Computed values

When a (111)-oriented fluorite CdF$_{2}$ surface (9.5 Å slab) is calculated with PBE0@PBE, the electron affinity is 4.50 eV. In experiments on CdF2 (fluorite, Fm-3m), the electron affinity is 4 eV (single crystal, photoemission yield). We ran vdW-DF-cx on a sheet of alpha-MoTe$_{2}$ (1L) and found that its electron affinity is 3.78 eV. In the lab, MoTe2 (P63/mmc) shows an electron affinity of 4.14 eV (film, 5.6 nm, UPS valence edge combined with the Tauc gap). When a (11-20)-oriented CdSnPSb surface [R3m] (8.7 Å slab) is calculated with PBE+D3, the electron affinity is 4.42 eV. When a (100)-oriented GaInAlN$_{3}$ surface [C2/m] (22.5 Å slab) is calculated with DFT-PBEsol, the electron affinity is 6.41 eV. We ran DFT-PBEsol on a (11-20)-oriented InAlPSb surface [P3m1] (8.5 Å slab) and found that its electron affinity is 3.85 eV. When a sheet of WS$_{2}$ is calculated with DFT-PBE, the electron affinity is 3.90 eV. When a sheet of WSeTe is calculated with DFT-HSE06 (remark: doubtful), the electron affinity is 3.68 eV. We ran DFT-PBE on the (110) surface of BeZnO2 [I-42d] (4.6 Å film) and found that its electron affinity is 3.51 eV. We ran r2SCAN+D3(BJ) on a sheet of BiSbSeTe2 [R3m] (1 layer) (remark: doubtful) and found that its electron affinity is 4.33 eV. We ran DFT-PBEsol on a (11-20)-oriented ZnSiN$_{2}$ surface [R3m] (7.7 Å slab) and found that its electron affinity is 4.34 eV. When a (10-10)-oriented NaLaTe$_{2}$ surface [R-3m] (7.9 Å slab) is calculated with DFT-PBEsol, the electron affinity is 3.70 eV. When a (11-20)-oriented Na$_{2}$TaNbO$_{6}$ surface [R-3] (11.1 Å slab) is calculated with rVV10, the electron affinity is 3.78 eV. We ran DFT-r2SCAN on a (100)-oriented ZrS$_{2}$ surface [Pca2$_{1}$] (9.6 Å slab) and found that its electron affinity is 2.96 eV. When a (110)-oriented zinc-blende AlSb surface (8.7 Å slab) is calculated with DFT-HSE06, the electron affinity is 3.98 eV. In the lab, it shows an electron affinity of 3.6 eV ((110) face, photoelectric threshold minus the band gap). When a sheet of GeSb$_{2}$Te$_{4}$ is calculated with MS2 (remark: doubtful), the electron affinity is 4.28 eV. We ran DFT-PBE on a (010)-oriented CdHg$_{2}$Zn$_{2}$Te$_{5}$ surface [Cm] (8.8 Å slab) and found that its electron affinity is 3.40 eV. When a (10-10)-oriented InGaS$_{3}$ surface [R32] (7.4 Å slab) is calculated with DFT-PBE, the electron affinity is 4.96 eV. We ran DFT-PBEsol on a (010)-oriented HfSnO$_{4}$ surface [Cmmm] (13.8 Å slab) and found that its electron affinity is 5.72 eV. When a (010)-oriented MgZn$_{3}$O$_{4}$ surface [Amm2] (7.9 Å slab) is calculated with DFT-PBE, the electron affinity is 5.78 eV. We ran revPBE+D3(BJ) on the (11-20) surface of InAlN2 [P3m1] (6.7 Å film) and found that its electron affinity is 4.17 eV. We ran revPBE+D3 on a (0001) film of MgSnO$_{3}$ (thickness ≈ 10 Å, Zn substituted for the outermost Mg) and found that its electron affinity is 4.17 eV. We ran DFT-HSE06 on a (11-20)-oriented wurtzite CdTe surface [P6$_{3}$mc] (6.9 Å slab) and found that its electron affinity is 3.28 eV. As measured, CdTe (zinc blende, F-43m) has an electron affinity of 4.28 eV (300 K). We ran DFT-PBEsol on the (0001) surface of beta-Sn3N4 [P63/m] (8.6 Å film) and found that its electron affinity is 5.73 eV. We ran HSE06@PBE on a sheet of Bi$_{2}$Sb$_{4}$Te$_{9}$ and found that its electron affinity is 4.21 eV.